Computed values

[DFT (PBEsol)] Nb4GaS8 in F-43m, #216, at 4 GPa: DOS near EF (about ±0.4 eV) = 0.468 states/eV per atom
[SevenNet-0 (machine-learned potential)] Cs3Na6SbAs2O12 in I222: VRH shear modulus G = 17.82 GPa, E_Hill = 46.12 GPa, Poisson's ratio (Voigt–Reuss–Hill average) = 0.294, longitudinal acoustic velocity (polycrystalline average) = 3.992 km s⁻¹, shear sound speed (polycrystalline) = 2.156 km s⁻¹, Debye characteristic temperature from elastic data = 273.1 K
[r2SCAN+rVV10] Nb3VTe8 in P-6m2, #187: net magnetization = 0.3 μB/atom
[r2SCAN meta-GGA] Pb2Cu2Cr2TeS5 in Pm, #6: net magnetization = 0.5 μB/atom
[DFT-LDA] Nb3Cr5C4 in P4mm, #99, spins ferromagnetic (remark: doubtful: it includes the strain energy of another functional's geometry): ΔEf = -0.2 eV/atom
[r2SCAN meta-GGA] C2H7N3O2 in P-1, #2, -2.4% biaxial strain in the (010) plane: directional harmonic mean hole mass ⟨1/mh*⟩⁻¹ = 3.248 mₑ
[PET-OMat-S (machine-learned potential)] Ti2TaMoCu2 in P4mm, #99: elastic tensor component C44 = 45.49 GPa, Poisson's ratio (Voigt–Reuss–Hill average) = 0.338, longitudinal acoustic velocity (polycrystalline average) = 4.985 km s⁻¹, shear sound speed (polycrystalline) = 2.465 km s⁻¹, Debye characteristic temperature from elastic data = 332.7 K
[rVV10] C10H4Cl2N4Se4 in P21/c, #14: lowest zone-center optical phonon frequency (negative if imaginary) = 11.49 cm-1
[DFT-LDA] VFeCoNi in Pmmm (remark: without LO-TO splitting): highest-frequency Γ mode without LO–TO splitting = 296 cm-1
[PET-OMat-S (machine-learned potential)] Mg3Nb6O11 in P-3m1, #164: average volume per atom = 12 Å3/atom; vs expt.: volume 11.80 Å³/atom (diffraction)
[HSE06 hybrid DFT] HfZrCoSi2 in I-4m2, #119: calculated bandgap = 0.0 eV
[HSE03] Pd3Al in Cmmm, #65, on the lattice of Ni3Al (remark: doubtful): mean Fermi velocity ⟨vF⟩ = 6.232 10⁵ m/s
[PET-OMat-S (machine-learned potential)] Ga2Al2As3Sb in P3m1, #156 (remark: without LO-TO splitting): highest-frequency Γ mode without LO–TO splitting = 346 cm-1
[mBEEF] LaTaN2O in Fmmm, #69 (remark: doubtful): electron effective mass m* = 0.38 mₑ
[r2SCAN+D3(BJ)] Ca2In in Cmcm, #63, at 3 GPa: average volume per atom = 28 Å3/atom; vs expt.: Ca2In (Pnma) at ambient pressure: volume 32.53 Å³/atom (diffraction)
[HSE06 hybrid DFT] NaAg2AlH6 in Fm-3m: crystal density = 4.177 g cm⁻³, average nearest-neighbor distance = 1.952 Å, a-axis lattice constant = 7.560 Å, avg. 1NN shell distance (H site) = 1.731 Å